compound & space group & system & experimental value & theory & result \\
\hline
CoSn$_2$ & I4/mcm, no. 140 & - & - & GGA-PBEsol & electronic DOS in a window of about ±0.2 eV centered on the Fermi energy 0.487 states/eV per atom \\
half-Heusler TiCoSb & F-43m & at 4 GPa & - & r²SCAN & lowest zone-center optical phonon frequency (negative if imaginary) 247.0 cm-1 \\
MoSnSe4 & P-6m2 & - & - & optB88-vdW & computed E$_g$ 0.00 eV \\
HFeO2 & C2/c & - & - & HSE & net magnetization 0.00 μ_B/atom \\
Al$_6$N$_5$P & P3m1, no. 156 & on the lattice of Ga6N5P & - & r²SCAN & avg. NN distance r$_{NN}$ 1.974 Å; average first-shell bond length around the Al site 1.975 Å \\
Fe$_2$CoPd & P2/m, no. 10 & - & - & r²SCAN & computed E$_g$ 0.00 eV \\
cubic perovskite BaTiO$_3$ & - & - & Young's modulus = 120 GPa (cubic, ceramic, above Tc), C11 = 214 GPa (cubic), C12 = 140 GPa (cubic), C44 = 108 GPa (cubic, single crystal, paraelectric phase); BaTiO3 (tetragonal, P4mm): shear modulus = 67 GPa (293 K, polycrystal average from single-crystal data) & GGA-PBEsol & G$_H$ 116.9 GPa; Hill-averaged Young's modulus 288.4 GPa; C11 319.3 GPa; C12 110.4 GPa; C44 126.1 GPa \\
Se & C2/m & - & Se (P21/c): volume = 29.81 Å³/atom (299 K, diffraction) & PBE+D3 & mean atomic volume 22.5 Å^3/atom \\